Computed values

formula, symmetry, system, method, remark, V/N [Å³/atom], expt.
orthorhombic ordered NbSe0.5S0.5, Pmm2, "Pmm2 ordering, 25% unlike pairs", PBEsol, -, 16, -
orthorhombic Y2TaN3O, Immm, under 15 GPa pressure, r2SCAN, -, 13, -
Sc2AuIn8, P4/mmm, -, r2SCAN+rVV10, -, 23, -
trigonal intermetallic Zr2RhCu3Al2, P3m1, -, PBEsol, -, 15, -
tetragonal yttrium niobium selenide (YNbSe4), I4_1/a, -, PBEsol, -, 25, -
Pt9AuSn2, P4/mmm, +1% biaxial strain in the (001) plane, PET-OMat-S (machine-learned potential), -, 17, -
hexagonal intermetallic ScNiGa, P-62m, -3% uniaxial strain parallel to [1-100], PET-OMat-S (machine-learned potential), -, 16, -
monoclinic InSb3S2Te4, Pm, -1% isotropic strain within the (001) plane, r2SCAN+D3(BJ), -, 30, -
Cr3Si-type Nb3Si, -, -, PET-OMat-S (machine-learned potential), -, 17, Nb3Si (Pm-3m): volume = 18.79 Å³/atom (diffraction)
tetragonal oxygen (O), I4/mmm, -, r2SCAN+D3(BJ), -, 10, -
orthorhombic ordered MgSe0.125Te0.875, Fmm2, -1.5% isotropic strain within the (100) plane, PET-OMat-S (machine-learned potential), -, 33, -
tetragonal intermetallic MgPt2Al, P4/mmm, +1% uniaxial strain parallel to [001], r2SCAN, -, 15, -
orthorhombic Cd4AsSe2I, Ama2, -, PBEsol, -, 30, -
orthorhombic intermetallic Ta4CoCu3Al4, Amm2, under 20 GPa pressure, EAM (force field), -, 13, -
tetragonal cobalt germanide (Co3Ge2), P4/mmm, -, SevenNet-0 (machine-learned potential), -, 12, -
Ag2HgSnS2Se2, P1, P1 order with 67% unlike pairs, PBEsol, -, 26, -
CrAl12, Im-3, -, SevenNet-l3i5 (machine-learned potential), -, 16, -
Cu2In2SnSb, R3m, -, MS-B86bl, -, 22, -
monoclinic cesium lithium cadmium selenide (CsLiCdSe2), P2/c, -, PBEsol, doubtful: it relaxed to a cell whose proportions differ from the given one's by over 8%, 28, -
monoclinic ordered Sr0.75Ca0.25ZnO2, Pm, -, SevenNet-l3i5 (machine-learned potential), -, 14, -
trigonal TaW2Se4Te2, P3m1, -, r2SCAN+rVV10, -, 23, -
khatyrkite (Al2Cu), -, -, LDA, -, 14, volume = 14.96 Å³/atom (diffraction)
NaLaNiCuAs2, P-6m2, +1.6% biaxial strain in the (0001) plane, PBEsol, -, 20, -
rhombohedral In7PAs4Sb2, R3m, -, SevenNet-l3i5 (machine-learned potential), -, 31, -